First-principles data

Ta3SbSe10 in Pmm2 / SevenNet-l3i5 (machine-learned potential) / cell volume per atom: 31 Å³ per atom
Na2MoO4 (sodium molybdate) in Fd-3m, -0.5% uniaxial strain along [001] / r²SCAN / cell volume per atom: 13 Å³ per atom; vs observed: unstrained Na2MoO4 (Fd-3m): volume = 13.50 Å³/atom (298 K, diffraction)
Zn5V4 in I4/mmm, -0.8% biaxial strain in the (001) plane / GGA-PBEsol / cell volume per atom: 13 Å³ per atom; vs observed: unstrained Zn5V4 (I4/mmm): volume = 14.22 Å³/atom (diffraction)
Al6Ir2Pt in Pmmm, -0.5% biaxial strain in the (001) plane / GGA-PBEsol / cell volume per atom: 17 Å³ per atom
V5Ga2Sn in Fmmm / GGA-PBE / cell volume per atom: 15 Å³ per atom
TaHf2Sr3O9 in P-3m1 / revPBE / cell volume per atom: 14 Å³ per atom
PtCoSi4 in P4/mmm / GGA-PBE / cell volume per atom: 14 Å³ per atom
Mo2SiGe3 in Amm2 / GGA-PBE / cell volume per atom: 15 Å³ per atom